DFT results

| compound | symmetry | case | functional | remark | result | expt. |
|---|---|---|---|---|---|---|
| Pd3Cu overlayer on Re(0001) (−0.3% strain, 180 °C) | - | - | Our DFT code (PBE) | - | energy of the most favorable exchange with the second layer 0.99 eV; energy of adsorption of CO on the surface -1.38 eV; atop M–CO stretch frequency 415 cm-1; C–O stretching mode of atop-bound CO 2045 cm-1 | - |
| PdPtCu | P2/m | (10-2) surface | RPBE | - | RPBE adsorption energy of O 1.12 eV; energy of adsorption of OH (GGA-RPBE) 0.35 eV; RPBE ΔΔE_ads (O − OH) 0.77 eV | - |
| ilmenite NaSbO3 | - | - | HSE06 hybrid DFT | - | theoretical VBM–CBM gap 4.69 eV | band gap = 3.6 eV (ilmenite) |
| Na2B3N3S | #150 | - | r2SCAN+rVV10 | - | formation energy per atom -1.29 eV/atom | - |
| Ac2TeS2 | P-3m1 | P on S's site | the study of a defect (r2SCAN+rVV10, against HSE06's band edges) | - | E_form (mid-gap Fermi level, growth conditions favoring the defect) 0.92 eV | - |
| GeHI3 | - | - | VASP (vdW-DF2) | - | lattice energy of the crystal (UL) 81.0 kJ/mol | - |
| solid solution of 20 mol% GaAs in GaP, Be-doped at a level of 10^18.95 cm⁻³, after growth at 1000 °C with anion share 0.45 | - | - | HSE (33% exact exchange) defect energies in mass action | in holes, at the solubility limit | log10 doping limit (cm⁻³) 19.57 | - |
| gallium-doped germanium grown at 720 °C with a dopant concentration of 10^20.11 cm⁻³ | - | - | Our DFT code (r2SCAN) | - | log₁₀ of the hole density in cm⁻³ 20.11 | - |
| lead magnesium tin oxide (PbMg2SnO6) | #148 | - | G₀W₀@r2SCAN | - | theoretical electronic energy gap Eg in the G0W0 approximation 3.65 eV | - |
| boron-doped silicon grown at 1050 °C with a dopant concentration of 10^18.9 cm⁻³ | - | - | VASP (PBEsol) | in holes, at the solubility limit | log10 doping limit (cm⁻³) 20.00 | - |
| +0%-strained GaN heterostructure with four AlN and then three GaN monolayers, a top layer of NbN and indium in plane 2 of the channel | - | - | Our DFT code (PBE) | planes in order from the GaN | areal carrier density 9.70 10¹²/cm²; average ΦB 1.28 eV; minimum nitride-plane buckling Δz_min 0.58 Å; depth of the channel electron gas 3.91 Å; subband spacing 0.785 eV | - |
| ScInS2 | R-3m | - | r2SCAN meta-GGA | - | volume per atom 22.7 Å³ per atom | - |
| Y2MgGa2 intermetallic | #127 | (100) slab | r2SCAN meta-GGA | - | surface energy 1.33 J/m2 | - |
| BN: monolayer hexagonal BN with 2 C and 1 Si added, and 1 B and 1 N removed, structure 066fd5 | - | - | Our DFT code (PBEsol) | - | relative energy (starting structure = 0) 0.09 eV | - |
| cesium iridium boride (CsIr2B2) | #139 | (001) slab | r2SCAN+rVV10 | - | surface energy 0.45 J/m2 | - |
| Co2PtCu | R-3m | (0001) surface | PET-MAD, on structures that it relaxed and DFT didn't | on (0001), nearest to Pt | E_ads(dissociated CH4, adjacent fragments, MLIP//MLIP) 0.18 eV | - |
| Σ3(112) Mo boundary containing Os solute | - | - | Our DFT code (PBE) | - | EGB 0.188 J/m2; grain-boundary embrittlement energy E_emb 0.087 eV per solute; weakest-bound solute segregation energy -0.605 eV; excess free volume per unit boundary area 0.698 Å | - |
| delafossite CuGaO2 | #166 | - | HSE06 hybrid DFT | - | theoretical VBM–CBM gap 2.45 eV | band gap = 2.55 eV (powder, optical absorption) |
| CaBe2Ge2-type NdNi2As2(112) surface | - | - | r2SCAN meta-GGA | on (112), nearest to Ni | r2SCAN dissociative adsorption energy of CH4 (adjacent fragments) 0.50 eV | - |
| tetragonal TlInTe2 | #140 | - | HSE06 hybrid DFT | - | theoretical VBM–CBM gap 0.96 eV | band gap = 0.86 eV (indirect) |
| HfOS | #198 | F incorporated on the O sublattice | HSE06 hybrid DFT | - | HSE06 defect acceptor level above the VBM 3.99 eV | - |
| CN\|Si1Ge1\|H at +1% strain with 6×10¹² electrons per cm² | - | - | VASP (PBE, rigid bands) | - | energy-gap Stark shift -27 meV; Vg -2.49 V; capacitance-equivalent SiO₂ thickness 2.00 nm | - |
| zirconium technetium antimonide (ZrTc2Sb) | #225 | - | r2SCAN meta-GGA | - | volume per atom 17.0 Å³ per atom | - |
| Y2BrF5 | #147 | - | r2SCAN meta-GGA | - | shear modulus μ 19 GPa; elastic modulus 49 GPa | - |